First-principles data

With r2SCANh, we obtain for NaInSe2 in No. 166 an energy of formation of -1.04 eV/atom.
Calculations on Ba2TeO5 in C2/c with r2SCANh yield an energy of formation of -2.26 eV/atom.
Calculations on MnTaO4 in No. 13 with r2SCAN+U yield an energy of formation of -2.71 eV/atom.
With r2SCAN, we obtain for HfZrAg2Ga2 in P-6m2 an energy of formation of -0.32 eV/atom.
With r2SCAN+rVV10, we obtain for MnMo2Te4 in C2/m an energy of formation of -0.25 eV/atom.
With HSE06, we obtain for CuGe2P3 in Cc an energy of formation of -0.14 eV/atom.
Calculations on Nb5Si3N in P63/mcm with r2SCAN yield an energy of formation of -0.86 eV/atom.
Calculations on BaTl2Sb in No. 123 with r2SCAN+rVV10 yield an energy of formation of -0.56 eV/atom.
With r2SCAN+rVV10, we obtain for Ru2VGe in No. 225 an energy of formation of -0.44 eV/atom.
Calculations on HfGe in No. 71 with r2SCAN yield an energy of formation of -0.48 eV/atom.
Calculations on Ca2Ga3Ge in No. 25 with r2SCAN+rVV10 yield an energy of formation of -0.61 eV/atom.
With r2SCAN+rVV10, we obtain for RbCrSe2 in No. 160 an energy of formation of -1.10 eV/atom.
Calculations on α-RbN3 in I4/mcm with HSEsol yield an energy of formation of -0.12 eV/atom. Experimentally, it has a formation enthalpy of -0.29 kJ/mol.
With r2SCAN, we obtain for KSr2Si3O8(OH) in No. 2 an energy of formation of -2.89 eV/atom.
With r2SCAN, we obtain for La2MgSi2 in P4/mbm an energy of formation of -0.72 eV/atom.
Calculations on Zr4PSe5 in C2/m with r2SCAN+rVV10 yield an energy of formation of -1.51 eV/atom.
Calculations on GdPd2O4 in No. 88 with r2SCAN yield an energy of formation of -1.76 eV/atom.
Calculations on GeAs4Se7 in No. 164 with vdW-DF-cx yield an energy of formation of -0.15 eV/atom.
With r2SCAN, we obtain for MgAl2GeN4 in No. 31 an energy of formation of -1.18 eV/atom.
Calculations on GeTeS in No. 14 with r2SCAN+rVV10 yield an energy of formation of -0.18 eV/atom.
With r2SCAN, we obtain for Hf5Re4In in No. 123 an energy of formation of -0.37 eV/atom.
With r2SCAN+U, we obtain for calcium-ferrite-type NaFeSnO4 an energy of formation of -1.86 eV/atom.
With r2SCANh, we obtain for CuMg15S16 in No. 139 an energy of formation of -1.59 eV/atom.
Calculations on HfSiAs in P4/nmm with r2SCAN yield an energy of formation of -0.75 eV/atom.
Calculations on Li7NbO6 in No. 1 with HSE06 yield an energy of formation of -2.23 eV/atom.
With r2SCAN, we obtain for Ta5Ga3 in I4/mcm an energy of formation of -0.33 eV/atom. When it is measured, the formation enthalpy is -226.4 kJ/mol (powder, direct synthesis calorimetry at 1373 K).
Calculations on orthorhombic perovskite YScO3 with r2SCAN yield an energy of formation of -3.86 eV/atom.
Calculations on In6MoO12 in No. 148 with HSE06 yield an energy of formation of -1.65 eV/atom.
With r2SCAN, we obtain for NiZnAl4 in No. 140 an energy of formation of -0.25 eV/atom.
With r2SCAN, we obtain for TlBC4N4 in No. 88 an energy of formation of 0.21 eV/atom.
Calculations on HoBiSe3 in No. 160 with r2SCAN+rVV10 yield an energy of formation of -1.28 eV/atom.
With r2SCAN, we obtain for Ca2Pd2Bi in No. 43 an energy of formation of -0.73 eV/atom.